Simulation summary

formula & symmetry & case & method & result & observed \\
\hline
SnSi3C2Ge2 & Fmm2 & neutral interstitial Si (Si(i)), 32-atom cell & DFT-PBEsol & electronic density of states near the Fermi level (within about 0.4 eV) 0.214 states/eV per atom & - \\
calcium magnesium fluoride (CaMg3F8) & Immm & - & PBE0 & cell volume per atom 12.2 Å³ per atom & - \\
Ga2AsSb & P21 & (001) facet, 10.9 Å film & WC & electronic density of states near the Fermi level (within about 0.2 eV) 0.364 states/eV per atom & - \\
yttrium tantalate & Pmn21 & - & MACE-MPA-0 (machine-learned potential) & Hill-averaged shear modulus GH 47.33 GPa; Young's modulus E in the Hill approximation 124.9 GPa; Poisson's ratio νH in the Hill approximation 0.319; longitudinal sound speed in the polycrystalline material 5.000 km s⁻¹; transverse wave speed cT in a polycrystalline solid 2.576 km s⁻¹; Debye temperature from elastic constants 365.6 K & YTaO4 (P2/c): Young's modulus = 182 GPa (film, nanoindentation) \\
orthorhombic MnAl6 & - & Fe-on-Mn substitution (FeMn), 1 in 4 & hybrid DFT (HSE06) & electronic density of states near the Fermi level (within about 0.4 eV) 0.208 states/eV per atom & - \\
intermetallic CoCu2Al & C2/m & (010) facet, 8.1 Å film & DFT-PBEsol & total magnetic moment per atom 0.21 μB per atom & - \\
B4PAs2Sb & Cm & (010) facet, 8.5 Å film & TPSS & E_vac − E_VBM 5.22 eV & - \\
intermetallic W2Rh3Zn & P4/mmm & neutral W-on-Zn antisite defect (WZn), 24-atom cell & DFT (r2SCAN) & average outward displacement of the defect's nearest neighbors -0.013 Å; largest host-atom relaxation distance 0.074 Å & - \\
indium aluminum nitride (In2AlN3) & P3m1 & neutral In vacancy (VIn) (site 2 of 4), 36-atom cell, from the pure elements & DFT-PBEsol & ΔEf 6.42 eV & - \\
Ge3Si & I-42d & neutral Si vacancy (VSi), 64-atom cell & optB88-vdW & calculated ε(lowest unoccupied) − ε(highest occupied) 0.000 eV & - \\
gold & Fm-3m & - & MS0 & electronic density of states near the Fermi level (within about 0.4 eV) 0.281 states/eV per atom & - \\
Ag6Ga4Al2Se9S3 & P1 & - & DFT (r2SCAN) & cell volume per atom 23.8 Å³ per atom & - \\